{"formula": "trigonal KTlS", "sg": "No. 156", "xc": "PBEsol", "long-wavelength refractive index n∞ averaged over polarisation directions": 2.398}
{"formula": "rhombohedral In3Ga2P2As3", "sg": "No. 160", "xc": "MACE-MPA-0 (machine-learned potential)", "remark": "without LO-TO splitting", "ω_max(Γ) [cm-1]": 335}
{"formula": "rhombohedral In3GaP2Sb2", "sg": "No. 160", "xc": "r²SCAN", "volume per atom [Å^3/atom]": 28.7}
{"formula": "tetragonal Pt4Ag6LiAu", "sg": "No. 139", "xc": "WC", "remark": "doubtful", "electronic density of states near the Fermi level (within about 0.4 eV) [states/eV per atom]": 0.477}
{"formula": "tetragonal ZrTiNi2Ge4", "sg": "No. 99", "xc": "r2SCAN+rVV10", "formation energy from the elements [eV/atom]": -0.54}
{"formula": "tetragonal Sc2AgIn", "sg": "No. 123", "case": "at 1 GPa", "xc": "PET-OMAD-S (machine-learned potential)", "volume per atom [Å^3/atom]": 20.3}
{"formula": "L12 Fe3Ge", "case": "+0.8% biaxial strain in the (001) plane", "xc": "LDA", "electronic density of states near the Fermi level (within about 0.2 eV) [states/eV per atom]": 0.939, "average vF [10⁵ m/s]": 2.125, "degree of spin polarisation around EF [%]": -67.65, "maximum local spin moment [Bohr magnetons]": 2.168, "measured": "unstrained Fe3Ge (Pm-3m): ordered moment 2.2 μB (for Fe, magnetization and Mossbauer spectroscopy)"}
{"formula": "cubic Mo3Ni", "sg": "No. 223", "case": "on the lattice of Ta3Ni", "xc": "HSE06", "remark": "doubtful: the cells may be in different spin or electronic states, so their differences needn't come from the stated change; without LO-TO splitting", "ω_max(Γ) [cm-1]": 148}